PBE gives the (100) tetragonal Hf4N3 surface in I4/mmm, tetragonal (9.1 Å thick) a mean distance to the nearest neighbour of 2.207 Å, a distance between the film's outermost nuclei of 6.981 Å and a shortest distance between two atoms of 2.148 Å. r2SCAN+D3(BJ) gives a nanosheet of α-PtO2 in P-3m1, trigonal (2 ML) a cleavage energy of 0.5 J/m2. PBE predicts that monoclinic InGaSbAs in Pm, monoclinic has a mean distance from Sb to its 4 nearest neighbours of 2.751 Å and a mean distance from As to its 4 nearest neighbours of 2.631 Å. HSEsol predicts that a neutral oxygen monovacancy (VO) (site 1 of 4) in monoclinic ordered Zr0.25Ti0.75O2 in P2, monoclinic (supercell size: 24 atoms) has a theoretical widest gap near the Fermi level of 3.046 eV and a theoretical gap between filled and empty levels of 1.191 eV. r2SCAN predicts that orthorhombic LaSO in Cmce, orthorhombic has a volume of 19 Å³/atom. Experiment gives it a volume of 19.43 Å³/atom (diffraction). PW91 predicts that C substituting for P (site 3 of 5) in GaAl4P5 in Cm (1 in 15) (remark: doubtful: it includes the strain energy of another functional's geometry) has a substitution energy of 2.6 eV. r2SCAN+rVV10 gives a neutral Se vacancy (site 2 of 3) in NbMoSe3Te in P3m1 (24-atom cell, from the pure elements) (remark: doubtful: it includes the strain energy of another functional's geometry) a formation energy of 2.5 eV. PBEsol gives an antimony atom occupying a germanium lattice site (SbGe) in tetragonal GeCS4 in I-4, tetragonal (on 1 of 5 sublattice sites) a net spin moment of the cell of 0.999 μB and a largest spin moment on one atom of 0.119 μB. PBE gives a neutral zirconium monovacancy (VZr) in rock-salt ZrN in Fm-3m, cubic (supercell size: 32 atoms) a density of states within about 0.4 eV of the Fermi level of 0.318 states/eV per atom. PBEsol predicts that the (001) monoclinic PtPdGeSi surface in P21/m, monoclinic (18.2 Å thick) has a theoretical band gap of 0.0 eV. WC predicts that the (010) orthorhombic TiGeSi surface in Fdd2, orthorhombic (10.7 Å thick) (remark: doubtful: it includes the strain energy of another functional's geometry) has a surface energy of 1.9 J/m2. r2SCAN predicts that a neutral thorium-on-yttrium antisite (ThY) in cubic YTh3 in Pm-3m, cubic (32-atom host supercell, Th-rich regime) has a formation energy of 0.0 eV. r2SCAN predicts that the (001) surface of SnGeO4 in P2/c (10.1 Å film) (remark: doubtful: it includes the strain energy of another functional's geometry) has a surface energy of 1.8 J/m2. PW91 predicts that the (100) monoclinic ordered CoGe0.5Si0.5 surface in P21, monoclinic (9.1 Å thick) has a work function of 4.4 eV. LDA gives the (110) surface of 3C-SiC in F-43m (7.7 Å film, hydrogen-capped) an electron affinity of 3.3 eV. r2SCAN predicts that monoclinic TaNbC in Cm, monoclinic has a density of states within about 0.4 eV of the Fermi level of 0.388 states/eV per atom. PBEsol gives the (110) face-centered cubic Ac surface (11.7 Å thick) a surface energy of 0.8 J/m2. r2SCAN+D3(BJ) predicts that a sheet of SnSSe in P3m1 (3 layers) (remark: doubtful) has an electron affinity of 5.2 eV. r2SCAN predicts that the (11-20) hexagonal ZrWN2 surface in P-6m2, hexagonal (5.5 Å thick) has a work function of 3.1 eV. HSE06+D3(BJ) gives a nanosheet of BiSb3O2S4 (remark: doubtful) an electron affinity of 3.4 eV. PBEsol predicts that a nanosheet of MoSSe (with +1% equibiaxial strain applied in the sheet plane) (remark: doubtful) has an ionization potential of 5.3 eV. PBEsol predicts that a neutral S vacancy (site 2 of 2) in a sheet of As2S3 (30-atom cell) has a height between the outermost atoms of 3.013 Å, a mean outward shift of the defect site's first shell of neighbours of -0.199 Å and a largest shift of a host atom of 0.821 Å. PBE gives the (100) theta-Al2O3 surface (17.4 Å thick) an electron affinity of 2.6 eV. As measured, Al2O3 (phase not stated) has an electron affinity of 1.92 eV. PBE predicts that a neutral carbon monovacancy (VC) (site 3 of 3) in hexagonal TaC in P63mc, hexagonal (supercell size: 36 atoms) has a mean outward shift of the defect site's first shell of neighbours of -0.206 Å and a largest shift of a host atom of 0.208 Å.